Simulation summary

[MS-B86bl] CsRbSe (P4/nmm): hole mass (harmonic mean over directions) = 1.880 m_e
[HSE06] VZrCN (R3m): volume = 10.4 Å³/atom
[HSE06] scheelite-type yttrium vanadate, -3% biaxial strain in the (100) plane, other dimensions held: calculated band gap = 4.41 eV; vs expt.: unstrained YVO4 (zircon, I41/amd): band gap = 3.8 eV (single crystal, optical absorption and reflectance)
[BLYP] YGaAlN3 (P63mc), on the lattice of ScGaAlN3: calculated smallest direct gap = 2.962 eV
[HSE06] Sc4TiVNi6 (C2/m): calculated band gap = 0.00 eV
[LDA] YMnF6 (Fm-3m): energy of formation = -3.35 eV/atom
[r2SCAN] Ag2CaSnS4 (I-42m): energy of formation = -0.83 eV/atom
[r2SCAN] CoPd3 (I4/mmm): density = 11.05 g/cm³, mean distance to the nearest neighbour = 2.704 Å, lattice constant a = 3.825 Å, lattice constant c = 7.767 Å, mean distance from the Pd site to its 12 nearest neighbours = 2.718 Å
[r²SCAN+rVV10] Zr2Ni2GeSi (P4mm), on the lattice of Nb2Ni2GeSi: calculated band gap = 0.00 eV
[mBEEF] Al3Ga2NPAs3 (Cm): energy of mixing from Ga5NPAs3 and Al5NPAs3 in the Cm structure = 41.64 meV/atom
[PBEsol] Cd5MgS5Se (P3m1): volume = 24.9 Å³/atom
[r2SCAN] InGa5N4As2 (P1): density of states within about 0.4 eV of the Fermi level = 0.037 states/eV per atom
[LDA] Sr2TaNO3 (Cmcm) (remark: doubtful: it includes the strain energy of another functional's geometry): energy of formation = -2.91 eV/atom
[r²SCAN-L] LaRu2Ga2C (P4/mmm): calculated band gap = 0.00 eV
[PBEsol] PtNiSi2 (Pmn21): density of states within about 0.2 eV of the Fermi level = 0.275 states/eV per atom
[r2SCAN] indium orthophosphate (I41/amd): elastic constant C13 = 133.9 GPa, elastic constant C33 = 415.7 GPa, elastic constant C44 = 76.91 GPa, Poisson's ratio (Hill average) = 0.316, longitudinal speed of sound in a polycrystal = 6.943 km/s, transverse speed of sound in a polycrystal = 3.600 km/s
[PBEsol] V4Fe5CoAl2 (I4/mmm): bulk modulus = 230 GPa
[r2SCAN] TiNiPd2 (P4/mmm), at 9 GPa: lattice constant a = 3.772 Å, lattice constant c = 3.694 Å, density = 10.09 g/cm³, mean distance to the nearest neighbour = 2.640 Å, shortest distance from Ni to its first shell of neighbours = 2.640 Å, longest distance from Ni to its first shell of neighbours = 2.667 Å
[HSE06] Cs2RbMg3H9 (R-3m), -2% uniaxial strain along [11-20]: lattice constant c = 22.23 Å, density = 3.005 g/cm³, mean distance to the nearest neighbour = 2.204 Å, shortest distance from Rb to its first shell of neighbours = 3.014 Å, longest distance from Rb to its first shell of neighbours = 3.180 Å, mean transverse strain = 0.349 %
[HSE06] Ba4PI4Br (C2/m), -1.6% biaxial strain in the (100) plane: calculated smallest direct gap = 2.325 eV
[PBEsol+D3] calcium magnesium silicide (F-43m): calculated band gap = 0.61 eV; vs expt.: CaMgSi (Pnma): band gap = 0.26 eV (photoemission)
[SevenNet-l3i5 (machine-learned potential)] BaPbHgO2Br2 (Cm): lowest optical phonon at the zone centre (negative if imaginary) = 38.25 cm⁻¹
[SG4] MgSc2Sn (P4/mmm): elastic constant C13 = 55.79 GPa, elastic constant C33 = 97.00 GPa, elastic constant C44 = 62.82 GPa, Drude plasma energy (mean over directions) = 3.537 eV, Drude plasma energy (in the basal plane) = 3.761 eV, Drude plasma energy (along c) = 3.041 eV
[r2SCAN] Cd3ZnS3Te (P3m1): volume = 26.1 Å³/atom